Simulation summary

Within DFT-LDA, VPtAl [P63/mmc] is found to have a density of states within about 0.2 eV of the Fermi level of 1.225 states/eV per atom and a largest spin moment on one atom of 0.000 μB.

ZnCu2SiS2Se2 [#42] (at 8 GPa) was studied in HLE16, where its mean electron mass equals 0.29 electron masses.

the molybdenum gallium oxide MoGaO4 [#65] was studied in GGA-PBEsol, where its elastic Debye temperature equals 650.1 K.

Within PBEsol+SOC, UAu2Si2 [I4/mmm] is found to have a density of states within about 0.4 eV of the Fermi level of 1.292 states/eV per atom, a largest spin moment on one atom of 1.970 μB and a largest orbital moment on one atom, in size of 2.639 μB. Experiment gives it an ordered moment of 0.9 μB (for U, give or take 0.1, in an up-up-down pattern of equal moments, at 2 K, by neutron diffraction and magnetisation, on a single crystal).

Within r²SCAN, Sr2Au6In [Fm-3m] (at 1.5 GPa) is found to have a volume of 23 Å³ per atom.

the scandium aluminum nitride ScAl3N4 [#38] (C2 order) was studied in PET-MAD-S 1.6 (machine-learned potential), where its volume equals 11 Å³ per atom.

Within HSE06+D3, P [#166] (-1.2% uniaxial strain along [0001]) is found to have a calculated band gap of 3.7 eV. As measured, unstrained P (black phosphorus (orthorhombic), Cmce) has a band gap of 0.33 eV (4.4 K, scanning tunneling spectroscopy).

Within EAM (force field), the Co-Ag-Cu compound CoAgCu5 [#160] is found to have a bulk modulus of 122 GPa.

Mg2ZrGeO6 [R3] was studied in rigid-ion Morse (force field) (remark: without LO-TO splitting), where its top optical phonon equals 884 cm⁻¹.

skippenite (Bi2Se2Te) was studied in HSE06+D3, where its calculated smallest direct gap equals 1.365 eV and its median energy of the optical transitions equals 2.980 eV. Measurements on Bi2Se2Te (alloy, R-3m) find a band gap of 0.25 eV (ARPES at 10-80 K).

the Ti-Ru compound Ti2Ru5 [#166] was studied in GGA-PBEsol (remark: doubtful: it relaxed to a cell whose proportions differ from the given one's by over 8%), where its volume equals 14 Å³ per atom.

Within HSE, the zirconium vanadium niobium antimonide ZrVNbSb [#139] is found to have a volume of 19 Å³ per atom.